DFT results

crystal & space group & case & theory & remark & result & measured \\
\hline
MgZn2Zr & Fm-3m, cubic & (110) surface plane, 20.7 Å film & GGA-PBEsol & - & surface energy γ 1.3 J/m^2 & - \\
Ni6Zn2C & Fm-3m & neutral Ni vacancy, 36-atom cell & r²SCAN & - & average outward movement of the atoms coordinating the defect site 0.008 Å; maximum host-atom displacement 0.061 Å & - \\
Po & R-3m, rhombohedral & (10-10) surface plane, 8.2 Å film & PET-MAD-S 1.6 (machine-learned potential) & - & surface energy γ 0.2 J/m^2 & - \\
AlInS4Sr & P4/nbm, tetragonal & - & HSE & - & computed band gap E_g 3.3 eV & - \\
tavorite FFeO4S & C2/c, monoclinic & - & r²SCAN & not the ground state & maximum spin magnetic moment on a single atom 4.140 Bohr magnetons & ordered moment = 4.32 μB (for Fe, 2 K, neutron powder diffraction) \\
BiSb3Se4Cl4 & Cm & - & HLE16 & - & computed band gap E_g 1.6 eV & - \\
Y6As2PTe3 & P-1 & Cl substituting for Te (site 2 of 2), 1 in 9 & LDA & - & DOS near E_F (about ±0.4 eV) 0.372 states/eV per atom & - \\
Ge2La5Sn & Fmmm, orthorhombic & V(La) (q = 0) defect (8-fold site), 32-atom cell & GGA-PBEsol & doubtful: this method may have relaxed the cell to another structure than the given one & DOS near E_F (about ±0.4 eV) 1.010 states/eV per atom & - \\
AsB3In3P5 & P3m1, trigonal & Ga(B) defect (next to 3 As and 1 P), 1 in 9 & HSE & - & substitution energy -1.4 eV & - \\
ordered In0.8Al0.2Sb & I-4m2, tetragonal & (100) surface plane, 9.1 Å film & GGA-PBEsol & - & electron affinity χ 3.9 eV & - \\
CaGa2Ru & Pnma, orthorhombic & (100) surface plane, 11.0 Å film & HISS & doubtful: it includes the strain energy of another functional's geometry & surface energy γ 1.4 J/m^2 & - \\
ordered Sn1.5GeSi0.5N4 & R3m, rhombohedral & C(N) defect (site 1 of 4), 1 in 32 & MACE-MPA-0 (machine-learned potential) & - & substitution energy 2.2 eV & - \\